Task: estimate the MEAM (force field) result for cubic iron (Fe) (space group Fm3̄m).
Answer: volume 12 Å³ per atom
Measurements on it find a volume of 11.58 Å³/atom (diffraction).

Q: What does HSE06 give for rhombohedral ferric oxide (Fe₂O₃) (space group R3̄c)?
A: The largest spin moment on one atom is 0.892 μB.
Experiment gives Fe2O3 (α, corundum, R-3c) an ordered moment of 5 μB (for Fe).

Q: What does PBEsol give for a substitutional Pb impurity at the In site in tetragonal ordered In₀.₅Ga₀.₅Te (space group P4/mmm) (dopant: Pb, 25%)?
A: The density of states within about 0.4 eV of the Fermi level is 0.411 states/eV per atom.

Task: estimate the PET-OMat-S (machine-learned potential) result for monoclinic Al₄Ga₂As₂PSb₃ (space group Pm).
Answer: bulk modulus 56 GPa

Q: What does LDA give for a substitutional In impurity at the Sn site (next to 4 Ge) in trigonal Sn₂Ge₇Si₃ (space group P3m1) (dopant: In, 25%) (remark: doubtful)?
A: The net spin moment of the cell is 0.067 μB and the largest spin moment on one atom is 0.012 μB.

Q: What does LDA give for a neutral missing Si atom in monoclinic Ge₂SiN₄ (space group P2₁/m) (supercell size: 28 atoms) (remark: doubtful: the moment doesn't fit the electron count, so bands are partly filled on this k-mesh)?
A: The calculated widest gap near the Fermi level is 2.516 eV and the calculated gap between filled and empty levels is 0.000 eV.

Q: What does SCAN give for monoclinic ordered Sn₀.₅Si₀.₅O₂ (space group Pc)?
A: The electron effective mass is 0.59 electron masses.

Task: estimate the PBE result for a neutral S vacancy (next to 4 W and 2 Zr) in ZrWS2 (space group Pmm2) (32-atom cell, from the pure elements).
Answer: formation energy 1.9 eV

Q: What does r²SCAN give for a slab model of the (001) surface of copper (Cu) (film thickness ~7 Å)?
A: The density of states within about 0.2 eV of the Fermi level is 0.306 states/eV per atom.

Q: What does PBEsol give for hexagonal Sc₂Sr₂CAs₂ (space group P6̄m2)?
A: The density of states within about 0.4 eV of the Fermi level is 0.362 states/eV per atom.

Task: estimate the revPBE result for a substitutional W impurity at the Nb site in tetragonal ordered Ta₀.₅Nb₀.₅Al₃ (space group P4/mmm) (1 out of 4).
Answer: density of states within about 0.4 eV of the Fermi level 0.176 states/eV per atom

Q: What does PET-OMat-S (machine-learned potential) give for orthorhombic TaTiGe₂ (space group Amm2) (remark: doubtful)?
A: The bulk modulus is 139 GPa.

Q: What does PBE+D3(BJ) give for a sheet of 4H-SnS2 (space group P63mc) (2 layers)?
A: The electron affinity is 5.3 eV.
In the lab, SnS2 (P-3m1) shows an electron affinity of 4.24 eV.

Task: estimate the PBEsol result for the (100) surface of CsZr2As2 (space group I4/mmm) (9.1 Å film).
Answer: density of states within about 0.2 eV of the Fermi level 0.651 states/eV per atom

Q: What does PBE give for the monoclinic CuNiCo (100) surface (space group C2/m) (film thickness 18.3 Å)?
A: The magnetic moment is 0.7 μB per atom.

Q: What does HSE06 give for HgZnSSe (space group P3m1)?
A: The calculated smallest direct gap is 0.832 eV.